Calculated properties

Task: estimate the DFT-LDA result for W3MoSSe7 (space group P3m1) (+2% biaxial strain in the (0001) plane).
Answer: volume 19.7 Å³ per atom

Q: What does DFT (r2SCAN) give for tetragonal Ruddlesden-Popper Sr3Hf2O7 (space group I4/mmm) (-1.6% biaxial strain in the (001) plane)?
A: The volume is 14.4 Å³ per atom.

Task: estimate the PET-OMat-S (machine-learned potential) result for MnAs (manganese arsenide) (space group Pnma) (-1% biaxial strain in the (001) plane).
Answer: volume 14.0 Å³ per atom

Q: What does MACE-MPA-0 (machine-learned potential) give for cubic WO3 (-1.2% uniaxial strain along [111])?
A: The volume is 14.3 Å³ per atom.
In the lab, unstrained WO3 (P21/c) shows a volume of 13.22 Å³/atom (diffraction).

Q: What does WC give for Ga4PAsSb2 (space group I-4)?
A: The volume is 24.9 Å³ per atom.

Task: estimate the rev-vdW-DF2 result for Sn2PtSe6 (tin platinum selenide) (space group P-3m1) (at 3 GPa).
Answer: volume 23.2 Å³ per atom

Task: estimate the DFT (PBE) result for wurtzite InN (space group P63mc) (+1.2% biaxial strain in the (0001) plane).
Answer: volume 16.3 Å³ per atom
In the lab, unstrained InN (P63mc) shows a volume of 15.39 Å³/atom (diffraction).

Task: estimate the SevenNet-0+D3(BJ) (machine-learned potential) result for As2Sb2SeTe5 (space group Pm) (-1% biaxial strain in the (001) plane).
Answer: volume 28.3 Å³ per atom

Task: estimate the DFT (PBEsol) result for Ta2NbSi6 (tantalum niobium silicide) (space group C222) (-1.2% uniaxial strain along [010]).
Answer: volume 14.3 Å³ per atom

Task: estimate the DFT (PBEsol) result for W2MoSi6 (tungsten molybdenum silicide) (space group C222) (-1% biaxial strain in the (010) plane).
Answer: volume 13.1 Å³ per atom

Q: What does DFT (PBEsol) give for Co2NiSi6 (cobalt nickel silicide) (space group C2/m) (Immm order)?
A: The volume is 12.6 Å³ per atom.

Q: What does PET-OMat-S (machine-learned potential) give for Hf2ZrTiO8 (space group Cmmm) (+2.4% biaxial strain in the (010) plane)?
A: The volume is 12.7 Å³ per atom.

Q: What does DFT (PBEsol) give for cubic ScF3?
A: The volume is 16.3 Å³ per atom.
Experiment gives it a volume of 16.15 Å³/atom (300 K, diffraction).

Task: estimate the DFT (PBE) result for Mo2CoS4 (molybdenum cobalt sulfide) (space group C2/m) (+1% biaxial strain in the (010) plane).
Answer: volume 15.5 Å³ per atom
As measured, unstrained Mo2CoS4 (C2/m) has a volume of 15.82 Å³/atom (diffraction).

Q: What does DFT (r2SCAN) give for In3AlN2Sb2 (space group Cmm2)?
A: The volume is 22.2 Å³ per atom.

Q: What does DFT (PBEsol) give for Cs2MnS2 (cesium manganese sulfide) (space group Ibam)?
A: The volume is 31.7 Å³ per atom.
In the lab, it shows a volume of 33.54 Å³/atom (diffraction).

Task: estimate the DFT (r2SCAN) result for CaPd2Ge2 (calcium palladium germanide) (space group I4/mmm) (+1.5% biaxial strain in the (001) plane).
Answer: volume 19.0 Å³ per atom

Q: What does MACE-MPA-0 (machine-learned potential) give for In2NAs (space group Pmn21) (+2.4% biaxial strain in the (001) plane)?
A: The volume is 22.2 Å³ per atom.

Q: What does MACE-MPA-0 (machine-learned potential) give for RuPC (space group Pmm2)?
A: The volume is 11.3 Å³ per atom.

Q: What does MACE-MPA-0 (machine-learned potential) give for Co3Ag3Sn2 (space group Pmm2)?
A: The volume is 16.2 Å³ per atom.

Task: estimate the PET-OMAD-S (machine-learned potential) result for HfNbN2 (hafnium niobium nitride) (space group R-3m).
Answer: volume 10.9 Å³ per atom

Task: estimate the DFT (PBEsol) result for Na3AsS3 (space group R3c).
Answer: volume 21.5 Å³ per atom
As measured, Na3AsS3 (P213) has a volume of 22.45 Å³/atom (diffraction).

Task: estimate the PET-OMat-S (machine-learned potential) result for ordered Ga0.5Al0.5N (space group P3m1) (at 5 GPa).
Answer: volume 10.9 Å³ per atom

Task: estimate the DFT (PBE) result for Cs3CoGe4 (cesium cobalt germanide) (space group Pmmn).
Answer: volume 36.4 Å³ per atom

Task: estimate the GFN1-xTB (tight binding) result for hcp Ru (at 4 GPa).
Answer: volume 13.8 Å³ per atom
In experiments on Ru (P63/mmc) at ambient pressure, the volume is 13.55 Å³/atom (diffraction).

Task: estimate the DFT (PBE) result for ordered Ta5Ge1.5Si1.5 (space group Fmm2).
Answer: volume 16.4 Å³ per atom

Q: What does DFT (PBEsol) give for cubic SrIrO3?
A: The volume is 12.4 Å³ per atom.

Task: estimate the Stillinger-Weber (force field) result for zincblende HgTe.
Answer: volume 33.7 Å³ per atom
In experiments on it, the volume is 33.70 Å³/atom (diffraction).

Task: estimate the DFT-LDA result for MgSc4CdAl2 intermetallic (space group R-3m) (-1% biaxial strain in the (10-10) plane).
Answer: volume 19.2 Å³ per atom

Q: What does PET-OMat-S (machine-learned potential) give for theta-Al2O3 (+1.5% biaxial strain in the (001) plane)?
A: The volume is 9.9 Å³ per atom.
When unstrained Al2O3 (C2/m) is measured, the volume is 9.37 Å³/atom (diffraction).

Q: What does DFT (PBE) give for HfNbGa4 (space group Pmmm)?
A: The volume is 17.4 Å³ per atom.

Q: What does MACE-MPA-0 (machine-learned potential) give for Ag2Te (silver telluride) (space group Cmce)?
A: The volume is 24.6 Å³ per atom.
Experimentally, Ag2Te (P21/c) has a volume of 22.56 Å³/atom (297 K, diffraction).